As measured, CoFe0.5Al0.5 (Pm-3m) has an ordered moment of 2.68 μB (film, 10 nm, for Fe, 300 K, XMCD sum rules).
Q: What does SCAN give for Co2FeAl (P4/mmm)?
A: The electronic DOS in a window of about ±0.4 eV centered on the Fermi energy is 0.297 states/eV per atom, the electron spin polarization in an energy window around E_F is 16.03 % and the maximum atom-resolved spin moment is 2.955 Bohr magnetons.

Task: estimate the r2SCAN result for Ta₃BaO₆ (#160).
Answer: electronic DOS in a window of about ±0.4 eV centered on the Fermi energy 0.328 states/eV per atom

Q: What does PBEsol give for Au replacing Pt (Au_Pt) (5-fold site) in Pt₂MoSi₃ (#26) (1 in 8)?
A: The electronic DOS in a window of about ±0.4 eV centered on the Fermi energy is 0.244 states/eV per atom.

Task: estimate the LDA result for Bi replacing Se (Bi_Se) (next to 3 Ta) in WTaSe₄ (#187) (25% Bi).
Answer: electronic DOS in a window of about ±0.4 eV centered on the Fermi energy 0.231 states/eV per atom

Q: What does AM05 give for rock-salt ScN (#225)?
A: The electronic DOS in a window of about ±0.4 eV centered on the Fermi energy is 0.038 states/eV per atom.

Task: estimate the PBE result for a neutral La monovacancy (V_La) in Au₅Pd₅La₂ (#164) (36-atom cell).
Answer: electronic DOS in a window of about ±0.4 eV centered on the Fermi energy 0.439 states/eV per atom

Q: What does r2SCAN give for a neutral Pt monovacancy (V_Pt) (6-fold site) in HgPt₂Se₃ (#164) (36-atom cell)?
A: The electronic DOS in a window of about ±0.4 eV centered on the Fermi energy is 0.142 states/eV per atom.

Task: estimate the revTPSS result for SnNbS₂ (#194).
Answer: electronic DOS in a window of about ±0.4 eV centered on the Fermi energy 0.336 states/eV per atom